Within DFT-r2SCAN, Ca2BiScO6 in P21/c is found to have a density of 5.56 g/cm³, a signed distance to the hull of all other phases (positive above) of -25 meV per atom and a cohesive energy Ec of 5.44 eV per atom.

Within r2SCANh, germanous oxide in P212121, no. 19 is found to have an ε(0) of 12.8.

Within HSEsol, SrCu2GeSe4 in Ama2 is found to have an average volume per atom of 23.2 Å3/atom.

Within DFT-r2SCAN, dilithium chromate in Pmn21, no. 31 is found to have a B0 of 35 GPa.

Within DFT-HSE06, delafossite copper scandium oxide in R-3m, no. 166 is found to have a calculated direct band gap of 3.68 eV, a density of 4.56 g/cm³ and a signed distance to the hull of all other phases (positive above) of -13 meV per atom. Experiment gives it an optical gap of 3.88 eV (3-layer polytype, powder, UV-vis absorption spectra).

TaV2C in Cmcm was studied in anisotropic Eliashberg theory in r2SCAN, where its anisotropic Eliashberg Tc (r2SCAN) equals 0.0 K.

BaMn2As2 in P-3m1 was studied in DFT-r2SCAN, where its highest magnetic moment on any atom equals 4.09 μ_B, its magnetization equals 0.00 T and its energy gain of the FM state over the most stable alternative spin configuration equals -268 meV per magnetic atom. In the lab, BaMn2As2 (tetragonal ThCr2Si2-type, I4/mmm) shows an ordered moment of 3.88 μB (for Mn, 10 K, neutron powder diffraction).

Mn2FeWO6 in P1 was studied in r2SCAN+U, where its magnetic moment per atom equals 0.00 Bohr magnetons per atom.

O18Rh6Sr5 in Im-3, no. 204 was studied in DFT-r2SCAN, where its formation enthalpy equals -1.57 eV per atom.

CsNa2AsO4 in I-42m was studied in DFT-r2SCAN, where its shear modulus of elasticity equals 20 GPa and its Young's modulus E equals 53 GPa.

Within DFT-r2SCAN, a (102) slab of La2Pt4Si3Zn in P-4m2, no. 115 is found to have a specific surface energy of 1.29 J/m².

MgO4Ti2 in R3m, no. 160 was studied in DFT-r2SCAN, where its average volume per atom equals 10.9 Å3/atom.